- Ga4AlN3P2 [C2], (100)-oriented surface, 15.4 Å slab: DFT (PBEsol) ionization energy 5.41 eV
- ZrPt2S2Te4 [P3m1], neutral Te on the Zr site (TeZr), 36-atom simulation cell: r²SCAN+rVV10 electronic density of states near the Fermi level (within about 0.4 eV) 0.375 states/eV per atom
- Y3PtPd2In3 [P-62m], (10-10)-oriented surface, 13.1 Å slab: DFT (r2SCAN) E_surf 1.34 J m⁻²
- TiMo2Se2Te4 [P3m1], neutral vacancy on the Te sublattice (VTe) (site 1 of 4), relative to the pure elements, supercell of 36 atoms: MS0 (remark: doubtful: it includes the strain energy of another functional's geometry) E_f 2.74 eV
- NbW3S3Se5 [Pm], As substituting for S (site 2 of 3), 1 in 6: r²SCAN+rVV10 substitution energy E_sub 2.08 eV
- Ag2SiTe3 [P21/c], (010)-oriented surface, 10.9 Å slab: WC ionization energy 4.97 eV
- MgCu2SnTe4 [I-42m], Bi substituting for Sn, 1 in 4: MACE-MPA-0 (machine-learned potential) substitution energy E_sub 0.60 eV
- Cu2TlInS4 [I-4], Cd substituting for In, 1 in 4: DFT (r2SCAN) substitution energy E_sub 0.41 eV
- ScAuSnS2Se [Cmcm]: DFT (PBEsol) lowest zone-centre optic mode frequency (negative when imaginary) -28.73 cm-1
- Ti2CSi [P63/mmc], Sn substituting for Si, 1 in 8: hybrid DFT (HSE06) electronic density of states near the Fermi level (within about 0.4 eV) 0.304 states/eV per atom
- MgScAu2, (110)-oriented slab, roughly 9 Å in thickness, outermost Au sites occupied by Cu: DFT (PBEsol) average distance from each atom to its closest neighbor 2.687 angstrom, separation of the outermost nuclei along the surface normal 6.981 angstrom, first-neighbor distance from a substitutional site to the film's host atoms 2.600 angstrom
- TaPd2Cu [I4/mmm], (100)-oriented surface, 3.8 Å slab: DFT (r2SCAN) average distance from each atom to its closest neighbor 2.631 angstrom, separation of the film's two opposite outermost atomic planes 2.161 angstrom, closest atom–atom distance 2.609 angstrom
- Mn4CuS8 [F-43m], (001)-oriented surface, 9.2 Å slab: HSEsol (remark: not the ground state) calculated band gap 0.00 eV
- Fe3Pt2Ni [P4/mmm]: DFT (r2SCAN) total magnetic moment per atom 1.79 Bohr magnetons per atom
- WMoSi2 [P4mm]: DFT (r2SCAN) electronic density of states near the Fermi level (within about 0.4 eV) 0.306 states/eV per atom
- Nb4VGa3 [I4/mcm], (101) surface, 4.4 Å film: DFT (r2SCAN) electronic density of states near the Fermi level (within about 0.2 eV) 0.716 states/eV per atom
- KTaO3 [C2/c], (010)-oriented surface, 10.6 Å slab: vdW-DF (remark: doubtful: it includes the strain energy of another functional's geometry) E_surf 0.59 J m⁻²
- wurtzite-derived Mg2PN3, Na-for-Mg substitution (NaMg), 1-in-16 replacement: hybrid DFT (HSE06) (remark: doubtful: a missing or small moment may come from starting with too little spin, or none) calculated largest spacing between adjacent energy levels near the Fermi level 4.868 eV, calculated energy gap between occupied and unoccupied states 0.000 eV; vs observed: undoped Mg2PN3 (Cmc21): band gap = 5.3 eV (powder, N K-edge X-ray emission and absorption spectroscopy)
- NbSn3S8 [P3m1]: r²SCAN+D3(BJ) electronic density of states near the Fermi level (within about 0.4 eV) 0.185 states/eV per atom
- NdB3O6 [C2/c]: hybrid DFT (HSE06) calculated largest spacing between adjacent energy levels near the Fermi level 5.617 eV, calculated energy gap between occupied and unoccupied states 5.617 eV, maximum atom-resolved spin moment 2.822 μ_B
- Sn2WMo2S10 [Cm], sheet, 1 layer: HSE06+D3 calculated band gap 0.86 eV
- Ba3MnN3 [P63/m]: GAM electronic density of states near the Fermi level (within about 0.4 eV) 0.447 states/eV per atom, spin polarization near E_F 60.17 %, maximum atom-resolved spin moment 1.196 μ_B
- CoNiGe [Pmc21], neutral Ni on the Ge site (NiGe) (next to 3 Co and 7 Ni), 24-atom simulation cell: DFT (r2SCAN) electronic density of states near the Fermi level (within about 0.4 eV) 0.683 states/eV per atom, spin polarization near E_F -39.59 %, net magnetic moment of the simulation cell (spin only) 9.995 μ_B, maximum atom-resolved spin moment 1.448 μ_B
- Sc2Pt4AlSi3 [P-4m2], In-for-Si substitution (InSi) (8-fold site), 1-in-12 replacement: hybrid DFT (HSE06) electronic density of states near the Fermi level (within about 0.4 eV) 0.404 states/eV per atom